First-principles data

* α-gallium nitride, at 9 GPa: GW (G0W0 from PBE) computed smallest direct gap 3.234 eV [experiment: GaN (P63mc) at ambient pressure: band gap 3.39 eV (bulk)]
* Sc3InN4 (space group #12), -0.75% uniaxial strain along [001]: PET-OMat-S (machine-learned potential) volume 11.8 Å³/atom
* YNi3 (space group #221): AM05 formation energy -0.20 eV/atom
* B20 RuGe (space group P213), -1.5% biaxial strain in the (001) plane: MACE-MPA-0+D3(BJ) (machine-learned potential) volume 14.0 Å³/atom
* InGaSb2 (space group #123): PW91 volume 26.2 Å³/atom
* orthorhombic barium hydride: PET-OMat-S+D3(BJ) (machine-learned potential) volume 18.1 Å³/atom [experiment: volume 18.54 Å³/atom (diffraction)]
* Sb4Se3Te3 (space group #2): PET-OMat-S+D3(BJ) (machine-learned potential) bulk modulus 31 GPa
* CrFeO3 (space group #161), -1% biaxial strain in the (0001) plane: LDA+U magnetic moment 0.00 μB/atom
* YLuB4C4 (space group #83): PET-MAD-S 1.6 (machine-learned potential) volume 10.0 Å³/atom
* GeSi2N4 (space group P21/m), +1.6% biaxial strain in the (001) plane: PET-MAD-S 1.6 (machine-learned potential) energy relative to the unstrained cell 7.216 meV/atom, mean in-plane stress, positive in tension 6.397 GPa
* ZnAl (space group #8), +0.5% biaxial strain in the (001) plane: MACE-MPA-0 (machine-learned potential) volume 16.0 Å³/atom
* Cs2ClBr (space group #123), -1.5% biaxial strain in the (001) plane: MACE-MPA-0 (machine-learned potential) volume 38.7 Å³/atom
* LaGa3 (space group #221): r²SCAN bulk modulus 64 GPa
* ScHf4AlN2 (space group #187): PBEsol volume 16.3 Å³/atom
* CdZnSSe (space group #25), +2.25% biaxial strain in the (100) plane: r²SCAN volume 24.6 Å³/atom
* gallium telluride, 2D slab, +3% uniaxial strain in its plane, at right angles to a shortest lattice vector: PBEsol lowest optical phonon at the zone centre (negative if imaginary) 42.41 cm⁻¹